{"formula": "wurtzite ZnO", "sg": "P63mc", "xc": "B3LYP", "electronic part of the relative permittivity (εel)": 3.83, "lowest optical phonon frequency at Γ [cm-1]": 102, "top of the phonon spectrum at Γ with the LO–TO correction applied [cm-1]": 569, "measured": "electronic permittivity = 3.75 (wurtzite)"}
{"formula": "orthorhombic LaNiSi2", "sg": "Cmcm", "xc": "r2SCAN with the coupling to phonons", "γ (r2SCAN, with SOC correction if any) [mJ/(mol K²)]": 5.77}
{"formula": "tetragonal HfSb2 (hafnium diantimonide)", "sg": "P4/nmm", "xc": "r2SCAN, for the best-conducting or the mean polarisation", "remark": "above a zero of ε1 at 1.07 eV that is too damped to count", "Epl of the lowest plasmon mode (best-conducting or average polarization) [eV]": 16.85}
{"formula": "Li2HgSiTe4", "sg": "I-42m", "xc": "r2SCAN", "κph,a (300 K, r2SCAN BTE) [W/m-K]": 1.71, "lattice contribution to the thermal conductivity along b at 300 K (Boltzmann transport, r2SCAN meta-GGA) [W/m-K]": 1.71, "κL,c(300 K) from DFT (r2SCAN) + phonon BTE [W/m-K]": 1.20, "Λ50 at 300 K (phonon BTE, r2SCAN) [nm]": 36.6, "lattice contribution to the thermal conductivity at 300 K (directional average, single isotope per element, r2SCAN + BTE) [W/m-K]": 1.56, "fractional four-phonon contribution to the inverse lifetime of heat-carrying phonons at 300 K from Boltzmann transport theory at the r2SCAN level [%]": 21.9}
{"formula": "monoclinic InSb3Te6", "sg": "P21/m", "xc": "HSE06", "calculated lowest direct bandgap [eV]": 0.66}
{"formula": "tetragonal CaMg4Sn2", "sg": "P42/mnm", "xc": "r2SCAN", "magnetic moment per atom [μB per atom]": 0.00}
{"formula": "Ca5GeSi2", "sg": "I4/mcm", "case": "(102) surface", "xc": "PBEsol", "surface formation energy [J/m^2]": 0.82}
{"formula": "monoclinic La5N4Cl", "sg": "C2/m", "case": "(001)-oriented surface", "xc": "r2SCAN+rVV10", "workfunction [eV]": 2.97}
{"formula": "Mg4CdTe5", "sg": "P3m1", "xc": "r2SCAN+rVV10", "G-modulus [GPa]": 13, "Young modulus [GPa]": 35}
{"formula": "rhombohedral MnGe2Se4", "sg": "R-3m", "case": "(0001)-oriented surface", "xc": "r2SCAN", "surface formation energy [J/m^2]": 0.05}
{"formula": "rhombohedral KTbO2", "sg": "R-3m", "xc": "r2SCANh", "remark": "without LO-TO splitting", "highest optical phonon frequency at Γ [cm-1]": 486}
{"formula": "L12 Zr3In", "xc": "r2SCAN", "incompressibility [GPa]": 100}
{"formula": "triclinic TiGe4O10", "sg": "P-1", "case": "(-112)-oriented surface", "xc": "r2SCAN", "surface formation energy [J/m^2]": 1.11}
{"formula": "tetragonal AgCuCdSiTe4", "sg": "I-4", "case": "(100)-oriented surface", "xc": "r2SCAN", "surface formation energy [J/m^2]": 0.38}
{"formula": "Ag2Cl3", "sg": "R-3c", "xc": "r2SCAN+rVV10", "calculated density [g cm⁻³]": 4.77, "energy above the convex hull of competing phases [meV/atom]": 21, "cohesive energy (E_coh) [eV per atom]": 2.67, "DOS at the Fermi level [per eV per atom]": 0.66}
{"formula": "triclinic ordered CuIn0.5Al0.5SeS", "sg": "P1", "xc": "strained cells' stresses (r2SCAN)", "longitudinal modulus M passed to AMSET [GPa]": 112}
{"formula": "orthorhombic ordered BiTe0.5S2.5", "sg": "Cmcm", "xc": "r2SCAN+D4", "calculated lowest direct bandgap [eV]": 0.56}
{"formula": "rhombohedral V3Mo3Si2", "sg": "R32", "case": "(0001)-oriented surface", "xc": "r2SCAN", "surface formation energy [J/m^2]": 3.09}
{"formula": "GaTeCl", "sg": "Pnnm", "xc": "HSE06", "calculated E_gap [eV]": 2.92}
{"formula": "double perovskite Ba2MgMoO6", "xc": "r2SCAN+rVV10", "calculated E_gap [eV]": 2.50, "measured": "band gap = 2.7 eV (powder, diffuse reflectance)"}
{"formula": "orthorhombic Rb3Li2Sn9", "sg": "Immm", "xc": "r2SCAN", "magnetic moment per atom [μB per atom]": 0.00}
{"formula": "orthorhombic Na2SiS3", "sg": "Cmc21", "xc": "strained cells' levels (r2SCAN, without spin-orbit coupling)", "electron deformation potential [eV]": 0.8}
{"formula": "orthorhombic Cu5Sn2", "sg": "Cmcm", "xc": "r2SCAN, from the Fermi surface", "mean plasma energy ħω_p [eV]": 7.48}
{"formula": "cubic Al3Se4", "sg": "P-43m", "case": "wavelength: 633, thickness: 10", "xc": "PBEsol", "a*": -5, "CIE b*": -18, "CIE 1976 a,b chroma": 19, "solar absorptivity of a planar surface [%]": 54, "daylight transmittance at a film thickness of 10 nm [%]": 91, "width of the hyperbolic energy window [eV]": 0.00}